HSE06 gives GaInAs2 in P3m1, no. 156 a calculated lowest direct bandgap of 0.221 eV. In the lab, Ga0.5In0.5As (alloy, F-43m) shows a band gap of 0.72 eV (polycrystal, 300 K, direct, n = 5e16 to 2.5e18 cm-3, photoconductivity).

PBE gives ZnGeO2 in Cmc2_1, no. 36 a volume of 12 Å^3/atom.

PBE predicts that maldonite (BiAu2) has an a of 8.082 Å, a density of 15.17 g/cc and a mean distance to the closest neighbouring atom of 3.022 Å. As measured, it has a = 7.971 Å (maldonite) and a density of 15.891 g/cm³ (maldonite, X-ray density).

PBE gives a sheet of NbOSe an electronic DOS in a window of about ±0.2 eV centered on the Fermi energy of 1.209 states/eV per atom.

PET-MAD-S 1.6+D3(BJ) (machine-learned potential) gives HfZr3O8 in Pmm2 (remark: without LO-TO splitting) a highest Γ-point phonon frequency of 703 1/cm.

PBE gives LaAl2BO6 in R32 a calculated lowest direct bandgap of 3.065 eV.

r2SCAN gives a sheet of VSe2 a degree of spin polarisation around EF of 10.79 %.

PBEsol gives Ni2Mn2N in Cmmm, no. 65 a density of 7.857 g/cc, a mean distance to the closest neighbouring atom of 1.901 Å, an a of 5.965 Å, a unit-cell parameter b of 6.290 Å, a cell parameter along the c axis of 2.718 Å and an average distance from the Ni site to the atoms in its nearest-neighbour shell of 1.904 Å.

r2SCAN gives BiAgO3 in R-3, no. 148 (+2.4% uniaxial deformation along [0001]) an a of 5.651 Å, a cell parameter along the c axis of 16.17 Å, a density of 8.127 g/cc, a mean distance to the closest neighbouring atom of 2.165 Å, a minimum distance from O to its nearest neighbors of 2.118 Å and a largest O–ligand distance in the first coordination shell of 2.353 Å. In the lab, unstrained BiAgO3 (ilmenite-type, R-3) shows a = 5.641, c = 16.118 Å (296 K, neutron powder diffraction) and a density of 8.18 g/cm³ (296 K, from unit cell, neutron powder diffraction).

PBEsol gives ZnHgCdS3 in Imm2, no. 44 an electron band mass of 0.08 m_0.

PBE predicts that TiZrSn2O6 in Pmm2, no. 25 has a min. optical phonon freq. at Γ (imag. as negative) of -45.67 1/cm, a one-third of the trace of the high-frequency dielectric tensor of 6.248 and a polarization-averaged long-wavelength refractive index of 2.500.

PBE gives Ga3PAsBi in Imm2 (remark: doubtful: it includes the strain energy of another functional's geometry) a ΔEf of -0.2 eV per atom.

PBEsol gives a sheet of SnBi2Te4 an electron affinity χ of 4.4 eV.

PET-OMat-S (machine-learned potential) gives CuAgIn2 in P-6m2, no. 187 a min. optical phonon freq. at Γ (imag. as negative) of 44.79 1/cm.

optB88-vdW predicts that fcc Nb has an electronic DOS in a window of about ±0.2 eV centered on the Fermi energy of 1.549 states/eV per atom, a mean Fermi velocity ⟨vF⟩ of 4.999 10⁵ m/s and an energy relative to bcc of 327.2 meV atom⁻¹.

r2SCAN gives ZrNb2N3 in C2/m an electronic DOS in a window of about ±0.4 eV centered on the Fermi energy of 0.397 states/eV per atom.

revPBE gives Cu6S5Te in P3m1 a volume of 20 Å^3/atom.

PBEsol predicts that C14 Laves phase TiFe2 in P63/mmc (-4.5% biaxial strain in the (0001) plane) has a volume of 11 Å^3/atom. In experiments on unstrained TiFe2 (P63/mmc), the volume is 13.00 Å³/atom (diffraction).

PBE+D3(BJ) gives PbSiAs2 in R3m, no. 160 an electronic DOS in a window of about ±0.2 eV centered on the Fermi energy of 0.153 states/eV per atom and a mean Fermi velocity ⟨vF⟩ of 3.732 10⁵ m/s.

PBEsol gives Hf3WO8 in Pmmm an a of 3.538 Å, a unit-cell parameter b of 4.960 Å, a cell parameter along the c axis of 7.088 Å, a density of 11.31 g/cc and a mean distance to the closest neighbouring atom of 2.149 Å.

PBEsol gives AlScYN3 in P3m1, no. 156 a calculated lowest direct bandgap of 1.415 eV.

PBE gives GdNaO2 in I4_1/amd, no. 141 (biaxial ε∥ = +2%, (001) plane) a largest atomic spin magnetic moment of 6.796 Bohr magnetons, a strain energy per atom of 6.848 meV atom⁻¹ and an avg. in-plane stress (+ = tension) of 3.680 GPa.

MEAM (force field) gives dhcp Al in P6_3/mmc, no. 194 (at p = 1.5 GPa) (remark: without LO-TO splitting) a highest Γ-point phonon frequency of 320 1/cm.

PBE+D3(BJ) gives SnMgO2 in P4mm, no. 99 an a of 3.868 Å, a cell parameter along the c axis of 4.595 Å, a density of 4.227 g/cc and a mean distance to the closest neighbouring atom of 2.058 Å.

PBEsol gives In6GaP7 in R3m, no. 160 (biaxial ε∥ = -2.4%, (0001) plane) a mh* (harmonic average over directions) of 0.144 m_0, a strain energy per atom of 13.05 meV atom⁻¹ and an avg. in-plane stress (+ = tension) of -3.639 GPa.

LDA gives argutite (GeO2) a calculated lowest direct bandgap of 1.494 eV. As measured, GeO2 (P42/mnm) has a band gap of 4.68 eV (rutile, 10 K, optical absorption).

GFN1-xTB (tight binding) predicts that GeSi2N4 in R3m, no. 160 (-2.4% uniaxial deformation along [1-100]) has a volume of 9 Å^3/atom.

PBE predicts that Ir2NiCuAl4 in Cmmm (+2.4% uniaxial strain along [010], other dimensions held) has an electronic DOS in a window of about ±0.2 eV centered on the Fermi energy of 0.344 states/eV per atom, a strain energy per atom of 4.843 meV atom⁻¹ and a uniaxial tensile stress (negative in compression) of 4.648 GPa.

PBE gives Cu2InScO4 in P-3m1 (+1.5% biaxial strain in the (11-20) plane) a strain perpendicular to the (11-20) plane of -1.262 %.

PBEsol predicts that NbTaC2 in P-6m2, no. 187 (+3% uniaxial deformation along [11-20]) (remark: doubtful) has a strain energy per atom of 0.343 meV atom⁻¹.

LDA gives alpha-quartz SiO2 in P3221 an a of 4.852 Å, a cell parameter along the c axis of 5.350 Å, a density of 2.744 g/cc, a mean distance to the closest neighbouring atom of 1.603 Å, a minimum distance from O to its nearest neighbors of 1.603 Å and a largest O–ligand distance in the first coordination shell of 1.608 Å. When it is measured, a = 4.913, c = 5.405 Å (α-quartz) and the density is 2.65 g/cm³ (β-quartz (low-temperature form, trigonal), 293 K).

PBEsol gives In2NP in Pmc21 (-2% uniaxial strain along [100]) a min. optical phonon freq. at Γ (imag. as negative) of 58.55 1/cm.